Calculated properties

[DFT-r2SCAN] cubic Mn2CuGa (F-43m, #216): volume = 13.5 A^3/atom
[PET-OMAD-S+D3(BJ) (machine-learned potential)] orthorhombic C10H4F2O2S (Pnma, #62), at 6 GPa: volume = 8.7 A^3/atom; vs experiment: C10H4F2O2S (Pnma) at ambient pressure: volume 11.22 Å³/atom (120 K, diffraction)
[r2SCAN+rVV10] trigonal WPbS2Se2 (P3m1, #156): volume = 22.7 A^3/atom
[DFT-PBEsol] rhombohedral Cd2HfTiO6 (R3, #146), +3% uniaxial strain along [0001]: volume = 12.6 A^3/atom